DFT results

Calculations on K₂In₂Te₃ (C2/m, monoclinic) with an optimally tuned hybrid (PBE-based) yield a SR exact-exchange weight from optimal tuning of 35.7 % and a spread of the Wannier function used for tuning of 3.07 Å².
Calculations on B2 YIn (Pm3̄m, cubic) with r²SCAN yield a theoretical density of 6.39 g/cm3, a formation energy with respect to competing phases of 18 meV/atom, a cohesive energy of 3.87 eV per atom and a N(E_F) of 0.46 per eV per atom.
Calculations on Sc₂RuTl (P4/mmm, tetragonal) with r²SCAN yield a net magnetic moment μ of 0.00 μB per atom.
With r²SCAN, we obtain for interstitial B in Zr4AlN2 (Cmcm) a binding energy of a single interstitial B atom of -1.23 eV, a volume occupied by a single inserted B atom of 8.0 Å³ and a change in total magnetic moment of the cell on adding one B atom of 0.00 Bohr magnetons.
With r²SCAN, we obtain for Zr₃Sn (I4̄, tetragonal) a bulk modulus B of 98 GPa.
Calculations on CsGdHgTe3 (Cmcm) with r2SCAN+rVV10 yield an average volume per atom of 37.1 Å³ per atom.
Calculations on CaB5O7F3 (Cmc21) with derived from HSE06, and from the study of doping limits (r2SCAN, against HSE06's band edges) yield a width of the Fermi-level window between the doping limits of 4.60 eV.
With r²SCAN, we obtain for MgZr₂In₅ (Pbam, orthorhombic) a bulk modulus B of 82 GPa.
Calculations on Ag₂InTe₃ (Cc, monoclinic) with r2SCAN+rVV10 (remark: with most of the surface rearranged) yield a crystal elongation from the Wulff construction of 1.05, a flatness of the Wulff polyhedron of 1.013, a ⟨γ⟩_Wulff of 0.40 J/m^2, a formation energy at a particle size of 5 nm of -0.082 eV per atom and a sphericity Ψ of the equilibrium particle shape of 0.96.
Experiment gives MgSiAs2 (I-42d) a band gap of 1.83 eV. Calculations on chalcopyrite MgSiAs₂ with HSE yield a computed smallest direct band-gap energy E_g,dir of 1.78 eV and a computed fundamental gap including spin–orbit effects of 1.73 eV.
With r2SCAN+rVV10, we obtain for Sn₅Se₇ (C2/m, monoclinic) a ΔE_f of -0.43 eV per atom.
With HSE, we obtain for scheelite-type NaDyW₂O₈ (I4̄, tetragonal) a theoretical density of 7.41 g/cm3 and a formation energy with respect to competing phases of -11 meV/atom.